At the PET-OMat-S (machine-learned potential) level, sodium carbide (NaC) [I4$_{1}$/acd] shows a volume of 18 Å³/atom. Measurements on it find a volume of 18.29 Å³/atom (diffraction).

At the DFT-r2SCAN level, Pb$_{3}$CdS$_{4}$ [Imma] shows an orientationally averaged effective hole mass (harmonic average) of 0.259 m₀ and a total-energy difference E − E(ordered P4/mmm) of -12.71 meV atom⁻¹.

According to DFT-PBEsol, Ru$_{2}$Ir$_{2}$Co [R3m] has a volume of 13 Å³/atom.

At the DFT-HSE06 level, La$_{2}$Mn$_{2}$O$_{5}$ [Pbam] shows a maximum site-projected spin moment of 3.993 Bohr magnetons.

According to DFT-r2SCAN, SrEuPd4Sn4 [P4mm] has a ΔH$_{f}$ of -0.8 eV/atom.

At the mBEEF level, W$_{3}$MoN$_{4}$ [Cm] shows a calculated energy gap of 0.0 eV.

According to optB88-vdW, Hf2ZrTaS8 [P3m1] (at 8 GPa) has an average DOS within approximately ±0.4 eV of the Fermi level of 0.237 states/eV per atom.

At the DFT-r2SCAN level, Ta$_{5}$NbMo$_{6}$ [Immm] shows a volume of 17 Å³/atom.

At the DFT-PBEsol level, SmSnO [P4/nmm] (remark: without LO-TO splitting) shows an ω$_{max}$(Γ) of 455 cm⁻¹.

At the DFT-HSE06 level, Cs$_{2}$LiRhF$_{6}$ [Fm$\bar{3}$m] shows a CBM effective mass of 2.27 m₀.

According to BEEF-vdW, Mo$_{4}$MnGaSe$_{8}$ [F$\bar{4}$3m] (-3% equibiaxial strain in (111)) has a net spin moment of 0.3 μB per atom.

According to PET-OMAD-S (machine-learned potential), Sc4InY2N7 [R-3m] (at 4.5 GPa) has a volume of 12 Å³/atom.

According to DFT-PBEsol, CeRhNiSnSb [P4/nmm] (remark: doubtful: the average over energy may be far from the value at the Fermi level itself, and can even change the other way) has an average DOS within approximately ±0.2 eV of the Fermi level of 2.316 states/eV per atom.

According to DFT-HSE06, SrPbMgH6 [P3m1] (+2.4% shear strain between [0001] and [1-100]) has a calculated energy gap of 2.1 eV.

According to DFT-r2SCAN, NbRu$_{2}$Ni [P4/mmm] (-3.6% biaxial strain parallel to (100), zero out-of-plane strain) has an average distance from each atom to its closest neighbor of 2.577 Å, a min. Ru–1NN distance of 2.577 Å and a longest Ru bond length in the first coordination shell of 2.666 Å.

At the DFT-PBEsol level, Co$_{2}$Ag$_{3}$Ir$_{3}$ [Amm2] shows a volume of 14 Å³/atom.